compound, space group, system, method, remark, result, experimental value
Fe3VTa2, R-3m, -, SOGGA, -, DOS near EF (about ±0.4 eV) 1.221 states/eV per atom; spin polarisation near the Fermi level -13.26 %; maximum spin magnetic moment on a single atom 1.315 μB, -
NiO, R-3m, "Si substituting for O, 1 in 32", DFT-HSE06, -, calculated largest energy gap near the Fermi level 1.707 eV; calculated energy separation between the highest filled and lowest empty states 1.707 eV; M_tot per cell 0.000 μB; maximum spin magnetic moment on a single atom 1.706 μB, "undoped NiO (R-3m): band gap 3.5 eV (4 K, optical reflectivity)"
Co5Fe2Ge(100) surface, Pbam, 9.7 Å film, DFT-PBEsol, -, avg. NN distance rNN 2.351 angstrom; film thickness measured between the outermost atomic centers 8.945 angstrom; minimum interatomic distance 2.297 angstrom, -
CuSiO3, Pmma, -, r²SCAN+D3(BJ), not the ground state, lattice parameter along the a axis 8.597 angstrom; length of lattice vector b 2.829 angstrom; lattice parameter c 4.623 angstrom, "a = 8.774, b = 2.833, c = 4.636 Å (orthorhombic, CuGeO3 type, powder, standard setting, X-ray diffraction, on the paper's own axes)"
ZnAg2F5(010) surface, Cmcm, 10.8 Å film, SOGGA, -, workfunction 7.07 eV, -
ordered Hf1.25Zr0.25Ti0.5N, P1, "neutral hafnium-site vacancy (V_Hf) (site 4 of 4), 36-atom cell", DFT-PBEsol, -, DOS near EF (about ±0.4 eV) 0.540 states/eV per atom, -
InSbS, C2/m, -, DFT (LDA), -, average electron effective mass 0.16 m_0, -
In5Co2Zr2Hf2, P2/m, "neutral zirconium interstitial (Zr_i), 33-atom cell", DFT-PBEsol, -, DOS near EF (about ±0.4 eV) 0.569 states/eV per atom, -
CaTlBr3, P21/m, "sheet, 2 layers", r²SCAN+rVV10, -, hole eff. mass (directional harmonic avg.) 2.390 m_0, -
Pt5NiCu4, P4/mmm, -, DFT-HSE06, doubtful: it includes the strain energy of another functional's geometry, formation energy -0.21 eV per atom, -
LaCsTe2(11-20) surface, R3m, 4.7 Å film, HISS, -, calculated band gap 3.27 eV, -
CoFe6, R-3, -, MACE-MPA-0 (machine-learned potential), -, GH 100.3 GPa; modulus of elasticity (Hill average) 259.9 GPa; elastic constant C11 362.3 GPa; elastic constant C12 142.6 GPa; elastic constant C13 128.6 GPa; elastic constant C33 388.4 GPa, -
Nb2Cu3O8(010) surface, P-1, 9.6 Å film, DFT-HSE06, not the ground state; doubtful: it includes the strain energy of another functional's geometry, surface energy σ 2.48 J/m2, -
BiMgBa2O6, Fm-3m, "cadmium on the magnesium site (Cd_Mg), 1 in 4", DFT-PBEsol, doubtful: two programs disagree under PBEsol, substitution energy 3.91 eV, -
Zn2Pt2La, I4/mmm, "nickel on the zinc site (Ni_Zn), 1 in 10", DFT-PBEsol, -, DOS near EF (about ±0.4 eV) 0.488 states/eV per atom, -
AgPd8Fe2(100) surface, C2/m, 6.6 Å film, HSE12, doubtful: it includes the strain energy of another functional's geometry, surface energy σ 1.69 J/m2, -